DFT results

Calculations on Cd_{Bi} (next to 3 Bi) in Bi3Te2S (P-3m1) (1 out of 18) with r2SCAN+D3(BJ) yield a lattice constant a of 4.288 Å, a lattice constant c of 23.83 Å, a mean distance from the doped site to its 3 nearest neighbours of 2.992 Å and a change in volume per atom of -1.451 %.
Calculations on Mn_{Cu} in Ru2NiCu (P4/mmm) (1 out of 9) with r2SCAN yield a lattice constant a of 2.579 Å, a lattice constant c of 7.480 Å, a mean distance from the doped site to its 12 nearest neighbours of 2.636 Å and a change in volume per atom of 0.490 %.
With PBEsol, we obtain for KFeAs (P4/nmm) a lattice constant a of 3.844 Å and a lattice constant c of 10.49 Å.
With r2SCAN, we obtain for Se_{As} (next to 4 Ga) in InGaAsSb (P-4m2) (1 out of 8) a lattice constant a of 4.353 Å, a lattice constant c of 12.24 Å, a mean distance from the doped site to its 4 nearest neighbours of 2.643 Å and a change in volume per atom of 0.988 %.
With r2SCAN, we obtain for Sc substituting for Cu in chalcopyrite CuGaSe2 (I-42d) (1 in 8) a lattice constant a of 5.674 Å, a lattice constant c of 11.29 Å, a mean distance from the doped site to its 4 nearest neighbours of 2.572 Å and a change in volume per atom of 3.997 %.
Calculations on PtAuAg2 (Pmm2) with r2SCAN yield a lattice constant a of 2.835 Å, a lattice constant b of 4.084 Å and a lattice constant c of 5.769 Å.
Calculations on Ga_{In} (site 1 of 2) in In4BSb5 (Cm) (1 out of 12) with r2SCAN yield a lattice constant a of 7.675 Å, a lattice constant b of 22.25 Å, a lattice constant c of 4.404 Å, a mean distance from the doped site to its 4 nearest neighbours of 2.688 Å and a change in volume per atom of -1.344 %.
With r2SCAN, we obtain for Ti8Zn (I4/mmm) a lattice constant a of 8.725 Å, a lattice constant c of 3.987 Å, a density of 4.905 g/cm³, a mean distance to the nearest neighbour of 2.857 Å and a shortest distance between two atoms of 2.853 Å.
Calculations on Li_{Mg} in Ca2MgPt4Al3 (P-4m2) (1 out of 4) with r2SCAN yield a lattice constant a of 4.158 Å, a lattice constant c of 10.82 Å, a mean distance from the doped site to its 8 nearest neighbours of 2.737 Å and a change in volume per atom of -0.796 %.
With r2SCAN, we obtain for ScInGaN3 (C2) a lattice constant a of 5.453 Å, a lattice constant b of 9.639 Å and a lattice constant c of 5.403 Å.
With r2SCAN, we obtain for Ca4N2ClI (R-3m) a lattice constant a of 3.731 Å and a lattice constant c of 41.48 Å.
Calculations on Pt5PdZn2 (Pbam) with r2SCAN yield a lattice constant a of 5.490 Å, a lattice constant b of 11.00 Å and a lattice constant c of 3.902 Å.
With r2SCAN, we obtain for Sn_{Si} in a sheet of SiTe2 (1 out of 8) a lattice constant a of 6.909 Å, a lattice constant b of 8.896 Å, a height between the outermost atoms of 3.935 Å, a mean distance from the doped site to its 4 nearest neighbours of 2.766 Å and a change in area per atom of 1.324 %.
With r2SCAN, we obtain for Rh_{Ir} in Ba2IrO6 (P63mc) (1 out of 4) a lattice constant a of 5.731 Å, a lattice constant c of 9.333 Å, a mean distance from the doped site to its 6 nearest neighbours of 1.915 Å and a change in volume per atom of 0.696 %.
Calculations on L12 CrNi3 (Pm-3m) with PBEsol yield a lattice constant a of 3.496 Å, a density of 8.862 g/cm³, a mean distance to the nearest neighbour of 2.472 Å and a mean distance from Ni to its 12 nearest neighbours of 2.472 Å.
With r2SCAN, we obtain for Pt_{Ni} in HfNbNiGe2 (C2/m) (1 out of 6) a lattice constant a of 9.697 Å, a lattice constant b of 3.927 Å, a lattice constant c of 9.486 Å, a mean distance from the doped site to its 4 nearest neighbours of 2.463 Å and a change in volume per atom of 1.546 %.
With r2SCAN, we obtain for K3CrO8 (I-42m) a lattice constant a of 6.699 Å and a lattice constant c of 7.545 Å. Experiment gives K3CrO8 (I-42m) a = 6.705 Å (powder X-ray diffraction).
Calculations on Fe2Co3Pt3 (Pmmm) with r2SCAN yield a lattice constant a of 3.638 Å, a lattice constant b of 3.782 Å and a lattice constant c of 7.604 Å.
Calculations on HfPt5Al (P4/mmm) with r2SCAN yield a lattice constant a of 3.995 Å and a lattice constant c of 7.075 Å.
With r2SCAN, we obtain for CrFeCo2 (P4/mmm) (remark: doubtful) a lattice constant a of 3.568 Å and a lattice constant c of 3.586 Å.
With PBEsol, we obtain for Ca2AgIn (Fm-3m) a lattice constant a of 7.446 Å, a density of 4.873 g/cm³, a mean distance to the nearest neighbour of 3.224 Å and a shortest distance between two atoms of 3.224 Å.
With r2SCAN, we obtain for Hf_{La} in MgLa2Zn (P4/mmm) (1 out of 16) a lattice constant a of 3.788 Å, a lattice constant c of 7.825 Å, a mean distance from the doped site to its 13 nearest neighbours of 3.348 Å and a change in volume per atom of -2.662 %.
With r2SCAN, we obtain for a nanosheet of NiS2 a lattice constant a of 5.177 Å, a lattice constant b of 5.298 Å and a height between the outermost atoms of 1.152 Å.
With r2SCAN, we obtain for Ru4NiAl5 (P4/mmm) a lattice constant a of 2.980 Å and a lattice constant c of 14.64 Å.
With r2SCAN, we obtain for In3Ga4AlSb8 (Pm) a lattice constant a of 7.718 Å, a lattice constant b of 4.450 Å and a lattice constant c of 14.77 Å.
With r2SCAN, we obtain for P_{Se} in Sc5Se4 (I4/m) (1 out of 12) a lattice constant a of 10.51 Å, a lattice constant c of 3.774 Å, a mean distance from the doped site to its 6 nearest neighbours of 2.626 Å and a change in volume per atom of -0.059 %.
With r2SCAN, we obtain for MgCrF6 (R-3) a lattice constant a of 5.022 Å and a lattice constant c of 13.20 Å. Experimentally, it has a = 5.091 Å (LiSbF6 type).
With HSE06, we obtain for Sc_{Pb} in K2PbO3 (Cmc21) (1 out of 6) a lattice constant a of 10.68 Å, a lattice constant b of 6.983 Å, a lattice constant c of 5.971 Å, a mean distance from the doped site to its 5 nearest neighbours of 2.076 Å and a change in volume per atom of -0.798 %.
Calculations on F_{O} (site 2 of 3) in Sr2HfPbO6 (P21/c) (1 out of 24) with r2SCAN yield a lattice constant a of 5.838 Å, a lattice constant b of 5.941 Å, a lattice constant c of 10.13 Å, a mean distance from the doped site to its 2 nearest neighbours of 2.297 Å and a change in volume per atom of 1.725 %.
Calculations on HfMn2Ga5 (C2/m) with r2SCAN yield a lattice constant a of 5.563 Å, a lattice constant b of 5.561 Å and a lattice constant c of 8.346 Å.
With r2SCAN, we obtain for B substituting for Si in reidite (ZrSiO4) (I41/a) (1 in 10) a lattice constant a of 4.718 Å, a lattice constant c of 10.53 Å, a mean distance from the doped site to its 4 nearest neighbours of 1.503 Å and a change in volume per atom of -0.844 %.
Calculations on LaZnAl2Si (I4mm) with r2SCAN yield a lattice constant a of 4.250 Å and a lattice constant c of 10.74 Å.